When Ba2CrTaO6 (P63/mmc) is calculated with r2SCAN meta-GGA (remark: without scattering by spins), the lattice thermal conductivity along the a axis at 300 K from the Boltzmann transport equation with r2SCAN is 5.92 W/m-K, the phonon thermal conductivity along b at 300 K from r²SCAN Boltzmann transport calculations is 5.92 W/m-K, the c-axis phonon thermal conductivity κ_ph at T = 300 K (Boltzmann transport equation, r²SCAN meta-GGA) is 5.54 W/m-K, the directionally averaged lattice thermal conductivity κ_l at 300 K for a monoisotopic composition (Peierls–Boltzmann equation, r2SCAN) is 5.87 W/m-K and the largest principal value of the r2SCAN BTE lattice thermal conductivity tensor at 300 K is 5.92 W/m-K.
We ran r2SCAN meta-GGA on orthorhombic bismuth metasilicate (Cmc21) and found that its lattice thermal conductivity along the a axis at 300 K from the Boltzmann transport equation with r2SCAN is 1.04 W/m-K, its phonon thermal conductivity along b at 300 K from r²SCAN Boltzmann transport calculations is 1.68 W/m-K, its c-axis phonon thermal conductivity κ_ph at T = 300 K (Boltzmann transport equation, r²SCAN meta-GGA) is 3.15 W/m-K, its phonon mean free path at 50% cumulative lattice thermal conductivity at 300 K (BTE, r2SCAN) is 3.9 nm, its directionally averaged lattice thermal conductivity κ_l at 300 K for a monoisotopic composition (Peierls–Boltzmann equation, r2SCAN) is 1.96 W/m-K and its four-phonon scattering fraction for heat-carrying modes at 300 K from the Boltzmann transport equation with r2SCAN is 20.5 %.
We ran r2SCAN+rVV10 on Sb2SeBr (R-3m) and found that its lattice thermal conductivity along the a axis at 300 K from the Boltzmann transport equation with r2SCAN is 2.03 W/m-K, its phonon thermal conductivity along b at 300 K from r²SCAN Boltzmann transport calculations is 2.03 W/m-K, its c-axis phonon thermal conductivity κ_ph at T = 300 K (Boltzmann transport equation, r²SCAN meta-GGA) is 0.38 W/m-K, its phonon mean free path at 50% cumulative lattice thermal conductivity at 300 K (BTE, r2SCAN) is 12.4 nm, its directionally averaged lattice thermal conductivity κ_l at 300 K for a monoisotopic composition (Peierls–Boltzmann equation, r2SCAN) is 1.49 W/m-K and its four-phonon scattering fraction for heat-carrying modes at 300 K from the Boltzmann transport equation with r2SCAN is 13.7 %.
We ran r2SCAN meta-GGA on AlGeP (R3m) and found that its lattice thermal conductivity along the a axis at 300 K from the Boltzmann transport equation with r2SCAN is 54.81 W/m-K, its phonon thermal conductivity along b at 300 K from r²SCAN Boltzmann transport calculations is 54.81 W/m-K, its c-axis phonon thermal conductivity κ_ph at T = 300 K (Boltzmann transport equation, r²SCAN meta-GGA) is 27.27 W/m-K, its phonon mean free path at 50% cumulative lattice thermal conductivity at 300 K (BTE, r2SCAN) is 157.4 nm, its directionally averaged lattice thermal conductivity κ_l at 300 K for a monoisotopic composition (Peierls–Boltzmann equation, r2SCAN) is 49.10 W/m-K and its four-phonon scattering fraction for heat-carrying modes at 300 K from the Boltzmann transport equation with r2SCAN is 7.1 %.
We ran r2SCAN meta-GGA on Th2N2S (P-3m1) and found that its lattice thermal conductivity along the a axis at 300 K from the Boltzmann transport equation with r2SCAN is 20.27 W/m-K, its phonon thermal conductivity along b at 300 K from r²SCAN Boltzmann transport calculations is 20.27 W/m-K, its c-axis phonon thermal conductivity κ_ph at T = 300 K (Boltzmann transport equation, r²SCAN meta-GGA) is 10.51 W/m-K, its phonon mean free path at 50% cumulative lattice thermal conductivity at 300 K (BTE, r2SCAN) is 74.6 nm, its directionally averaged lattice thermal conductivity κ_l at 300 K for a monoisotopic composition (Peierls–Boltzmann equation, r2SCAN) is 17.04 W/m-K and its four-phonon scattering fraction for heat-carrying modes at 300 K from the Boltzmann transport equation with r2SCAN is 4.0 %.
When TlLaS2 (R-3m) is calculated with r2SCAN meta-GGA, the lattice thermal conductivity along the a axis at 300 K from the Boltzmann transport equation with r2SCAN is 1.68 W/m-K, the phonon thermal conductivity along b at 300 K from r²SCAN Boltzmann transport calculations is 1.68 W/m-K, the c-axis phonon thermal conductivity κ_ph at T = 300 K (Boltzmann transport equation, r²SCAN meta-GGA) is 0.80 W/m-K, the phonon mean free path at 50% cumulative lattice thermal conductivity at 300 K (BTE, r2SCAN) is 6.7 nm, the directionally averaged lattice thermal conductivity κ_l at 300 K for a monoisotopic composition (Peierls–Boltzmann equation, r2SCAN) is 1.39 W/m-K and the four-phonon scattering fraction for heat-carrying modes at 300 K from the Boltzmann transport equation with r2SCAN is 23.9 %.
When ullmannite-type IrSbSe (P213) is calculated with r2SCAN+rVV10, the lattice thermal conductivity along the a axis at 300 K from the Boltzmann transport equation with r2SCAN is 18.06 W/m-K, the phonon thermal conductivity along b at 300 K from r²SCAN Boltzmann transport calculations is 18.06 W/m-K, the c-axis phonon thermal conductivity κ_ph at T = 300 K (Boltzmann transport equation, r²SCAN meta-GGA) is 18.06 W/m-K, the phonon mean free path at 50% cumulative lattice thermal conductivity at 300 K (BTE, r2SCAN) is 144.4 nm, the directionally averaged lattice thermal conductivity κ_l at 300 K for a monoisotopic composition (Peierls–Boltzmann equation, r2SCAN) is 18.46 W/m-K and the four-phonon scattering fraction for heat-carrying modes at 300 K from the Boltzmann transport equation with r2SCAN is 1.9 %.
Experiment gives SrMoO4 (I41/a) a thermal conductivity of 4.2 W/(m K) (in the basal plane, 300 K) and a thermal conductivity of 4.2 W/(m K) (tetragonal, single crystal, along c, 300 K). When scheelite-type strontium molybdate is calculated with r2SCAN meta-GGA, the lattice thermal conductivity along the a axis at 300 K from the Boltzmann transport equation with r2SCAN is 3.89 W/m-K, the phonon thermal conductivity along b at 300 K from r²SCAN Boltzmann transport calculations is 3.89 W/m-K, the c-axis phonon thermal conductivity κ_ph at T = 300 K (Boltzmann transport equation, r²SCAN meta-GGA) is 3.32 W/m-K, the phonon mean free path at 50% cumulative lattice thermal conductivity at 300 K (BTE, r2SCAN) is 16.6 nm, the directionally averaged lattice thermal conductivity κ_l at 300 K for a monoisotopic composition (Peierls–Boltzmann equation, r2SCAN) is 3.75 W/m-K and the four-phonon scattering fraction for heat-carrying modes at 300 K from the Boltzmann transport equation with r2SCAN is 7.8 %.
When CuIn2AsSe2 (I-4m2) is calculated with r2SCAN+rVV10 (remark: without scattering by electrons), the lattice thermal conductivity along the a axis at 300 K from the Boltzmann transport equation with r2SCAN is 8.32 W/m-K, the phonon thermal conductivity along b at 300 K from r²SCAN Boltzmann transport calculations is 8.32 W/m-K, the c-axis phonon thermal conductivity κ_ph at T = 300 K (Boltzmann transport equation, r²SCAN meta-GGA) is 5.87 W/m-K, the directionally averaged lattice thermal conductivity κ_l at 300 K for a monoisotopic composition (Peierls–Boltzmann equation, r2SCAN) is 7.54 W/m-K and the largest principal value of the r2SCAN BTE lattice thermal conductivity tensor at 300 K is 8.32 W/m-K.
We ran r2SCAN meta-GGA on Cu2AlBS4 (I-4) and found that its lattice thermal conductivity along the a axis at 300 K from the Boltzmann transport equation with r2SCAN is 6.73 W/m-K, its phonon thermal conductivity along b at 300 K from r²SCAN Boltzmann transport calculations is 6.73 W/m-K, its c-axis phonon thermal conductivity κ_ph at T = 300 K (Boltzmann transport equation, r²SCAN meta-GGA) is 8.03 W/m-K, its phonon mean free path at 50% cumulative lattice thermal conductivity at 300 K (BTE, r2SCAN) is 180.1 nm, its directionally averaged lattice thermal conductivity κ_l at 300 K for a monoisotopic composition (Peierls–Boltzmann equation, r2SCAN) is 7.22 W/m-K and its four-phonon scattering fraction for heat-carrying modes at 300 K from the Boltzmann transport equation with r2SCAN is 9.0 %.
We ran r2SCAN meta-GGA on Cd2ZnS3 (Imm2) and found that its lattice thermal conductivity along the a axis at 300 K from the Boltzmann transport equation with r2SCAN is 10.99 W/m-K, its phonon thermal conductivity along b at 300 K from r²SCAN Boltzmann transport calculations is 9.30 W/m-K, its c-axis phonon thermal conductivity κ_ph at T = 300 K (Boltzmann transport equation, r²SCAN meta-GGA) is 10.16 W/m-K, its phonon mean free path at 50% cumulative lattice thermal conductivity at 300 K (BTE, r2SCAN) is 162.3 nm, its directionally averaged lattice thermal conductivity κ_l at 300 K for a monoisotopic composition (Peierls–Boltzmann equation, r2SCAN) is 10.61 W/m-K and its four-phonon scattering fraction for heat-carrying modes at 300 K from the Boltzmann transport equation with r2SCAN is 24.3 %.
In experiments on SnS (Pnma), the thermal conductivity is 1.23 W/(m K) (polycrystal, 295 K, less the electrons' part, laser flash) and the thermal conductivity is 2.42 W/(m K) (single crystal, 300 K, light flash and DSC). When tin monosulfide (Pnma) is calculated with r2SCAN+rVV10, the lattice thermal conductivity along the a axis at 300 K from the Boltzmann transport equation with r2SCAN is 1.43 W/m-K, the phonon thermal conductivity along b at 300 K from r²SCAN Boltzmann transport calculations is 4.19 W/m-K, the c-axis phonon thermal conductivity κ_ph at T = 300 K (Boltzmann transport equation, r²SCAN meta-GGA) is 1.78 W/m-K, the phonon mean free path at 50% cumulative lattice thermal conductivity at 300 K (BTE, r2SCAN) is 12.5 nm, the directionally averaged lattice thermal conductivity κ_l at 300 K for a monoisotopic composition (Peierls–Boltzmann equation, r2SCAN) is 2.52 W/m-K and the four-phonon scattering fraction for heat-carrying modes at 300 K from the Boltzmann transport equation with r2SCAN is 10.4 %.
We ran r2SCAN meta-GGA on ZnInON (Pca21) and found that its lattice thermal conductivity along the a axis at 300 K from the Boltzmann transport equation with r2SCAN is 24.69 W/m-K, its phonon thermal conductivity along b at 300 K from r²SCAN Boltzmann transport calculations is 22.83 W/m-K, its c-axis phonon thermal conductivity κ_ph at T = 300 K (Boltzmann transport equation, r²SCAN meta-GGA) is 27.45 W/m-K, its phonon mean free path at 50% cumulative lattice thermal conductivity at 300 K (BTE, r2SCAN) is 126.9 nm, its directionally averaged lattice thermal conductivity κ_l at 300 K for a monoisotopic composition (Peierls–Boltzmann equation, r2SCAN) is 26.06 W/m-K and its four-phonon scattering fraction for heat-carrying modes at 300 K from the Boltzmann transport equation with r2SCAN is 7.8 %.
We ran r2SCAN meta-GGA on CaZn7O8 (P3m1) and found that its lattice thermal conductivity along the a axis at 300 K from the Boltzmann transport equation with r2SCAN is 12.64 W/m-K, its phonon thermal conductivity along b at 300 K from r²SCAN Boltzmann transport calculations is 12.64 W/m-K, its c-axis phonon thermal conductivity κ_ph at T = 300 K (Boltzmann transport equation, r²SCAN meta-GGA) is 13.66 W/m-K, its phonon mean free path at 50% cumulative lattice thermal conductivity at 300 K (BTE, r2SCAN) is 41.5 nm, its directionally averaged lattice thermal conductivity κ_l at 300 K for a monoisotopic composition (Peierls–Boltzmann equation, r2SCAN) is 13.64 W/m-K and its r2SCAN four-phonon scattering fraction for heat-carrying modes at 300 K is 8.8 %.
We ran r2SCAN meta-GGA on Hf3PdC (Cmcm) (remark: without scattering by electrons; metallic, and in good metals electrons carry most of the heat; the lattice part leaves out scattering by electrons, so may be too high) and found that its lattice thermal conductivity along the a axis at 300 K from the Boltzmann transport equation with r2SCAN is 10.27 W/m-K, its phonon thermal conductivity along b at 300 K from r²SCAN Boltzmann transport calculations is 4.72 W/m-K, its c-axis phonon thermal conductivity κ_ph at T = 300 K (Boltzmann transport equation, r²SCAN meta-GGA) is 7.83 W/m-K, its directionally averaged lattice thermal conductivity κ_l at 300 K for a monoisotopic composition (Peierls–Boltzmann equation, r2SCAN) is 7.88 W/m-K and its largest principal value of the r2SCAN BTE lattice thermal conductivity tensor at 300 K is 10.27 W/m-K.
We ran r2SCAN meta-GGA on CaBr4 (P-1) and found that its lattice thermal conductivity along the a axis at 300 K from the Boltzmann transport equation with r2SCAN is 0.84 W/m-K, its phonon thermal conductivity along b at 300 K from r²SCAN Boltzmann transport calculations is 0.72 W/m-K, its c-axis phonon thermal conductivity κ_ph at T = 300 K (Boltzmann transport equation, r²SCAN meta-GGA) is 0.59 W/m-K, its phonon mean free path at 50% cumulative lattice thermal conductivity at 300 K (BTE, r2SCAN) is 9.7 nm, its directionally averaged lattice thermal conductivity κ_l at 300 K for a monoisotopic composition (Peierls–Boltzmann equation, r2SCAN) is 0.74 W/m-K and its four-phonon scattering fraction for heat-carrying modes at 300 K from the Boltzmann transport equation with r2SCAN is 10.9 %.